Within hybrid DFT (HSE06), Ba3Ge2Te6 in R-3c is found to have a calculated minimum direct band gap of 2.07 eV, a calculated SOC-corrected band gap of 1.80 eV, a volumetric mass density of 4.94 g/cm^3 and a formation energy ΔE$_{cp}$ relative to the most competing phases of 18 meV per atom.
Sr$_{3}$AsI$_{3}$ in I4$_{1}$32, #214 was studied in hybrid DFT (HSE06), where its calculated minimum direct band gap equals 2.63 eV.
TlCrGeSeS$_{3}$ in R-3, #148 was studied in hybrid DFT (HSE06), where its calculated minimum direct band gap equals 1.89 eV and its calculated SOC-corrected band gap equals 1.82 eV.
YMg$_{2}$SbN$_{4}$ in P2/c, #13 was studied in hybrid DFT (HSE06), where its calculated minimum direct band gap equals 3.27 eV and its calculated SOC-corrected band gap equals 3.28 eV.
Sr3Bi2Al2O3 in P3 was studied in r2SCANh, where its calculated minimum direct band gap equals 1.60 eV, its calculated SOC-corrected band gap equals 1.16 eV, its volumetric mass density equals 4.78 g/cm^3 and its formation energy ΔE$_{cp}$ relative to the most competing phases equals 126 meV per atom.
Gd$_{2}$BeO$_{4}$ in Pnma, #62 was studied in hybrid DFT (HSE06), where its calculated minimum direct band gap equals 5.35 eV, its volumetric mass density equals 6.77 g/cm^3 and its formation energy ΔE$_{cp}$ relative to the most competing phases equals 26 meV per atom.
TlIn$_{2}$Ga$_{2}$O$_{6}$(AsO$_{4}$) in R-3, #148 was studied in hybrid DFT (HSE06), where its calculated minimum direct band gap equals 2.59 eV and its calculated SOC-corrected band gap equals 2.58 eV.
Within hybrid DFT (HSE06), LiAgGa$_{2}$O$_{4}$ in Pc, #7 is found to have a calculated minimum direct band gap of 2.87 eV, a calculated SOC-corrected band gap of 2.56 eV, a volumetric mass density of 5.32 g/cm^3 and a formation energy ΔE$_{cp}$ relative to the most competing phases of 48 meV per atom.
Be$_{4}$N$_{2}$S in Fd-3m, #227 was studied in hybrid DFT (HSE06), where its calculated minimum direct band gap equals 4.66 eV.
K$_{2}$BaO$_{2}$ in P-3m1, #164 was studied in hybrid DFT (HSE06), where its calculated minimum direct band gap equals 4.17 eV.
Mg4ZnSe5 in R3m was studied in hybrid DFT (HSE06), where its calculated minimum direct band gap equals 3.05 eV.
Within hybrid DFT (HSE06), Li$_{16}$Zn$_{8}$Al$_{16}$Se$_{39}$ in P1, #1 is found to have a calculated minimum direct band gap of 3.17 eV and a calculated SOC-corrected band gap of 3.13 eV.
NaSnOF$_{3}$ in Pnma, #62 was studied in hybrid DFT (HSE06), where its calculated minimum direct band gap equals 4.95 eV and its volumetric mass density equals 4.19 g/cm^3.
Li$_{2}$GeO$_{3}$ (lithium metagermanate) in C2/c, #15 was studied in hybrid DFT (HSE06), where its calculated minimum direct band gap equals 6.65 eV. In the lab, Li2GeO3 (Cmc21) shows an optical gap of 6.0 eV.
MgAl$_{2}$Se$_{2}$S$_{2}$ in R-3m, #166 was studied in HSE06+D3, where its calculated minimum direct band gap equals 2.02 eV, its calculated SOC-corrected band gap equals 1.84 eV, its volumetric mass density equals 3.38 g/cm^3 and its formation energy ΔE$_{cp}$ relative to the most competing phases equals 102 meV per atom.
Ba$_{2}$AlTaO$_{6}$ (barium aluminum tantalate) in Fm-3m, #225 was studied in hybrid DFT (HSE06), where its calculated minimum direct band gap equals 5.18 eV and its calculated SOC-corrected band gap equals 5.08 eV.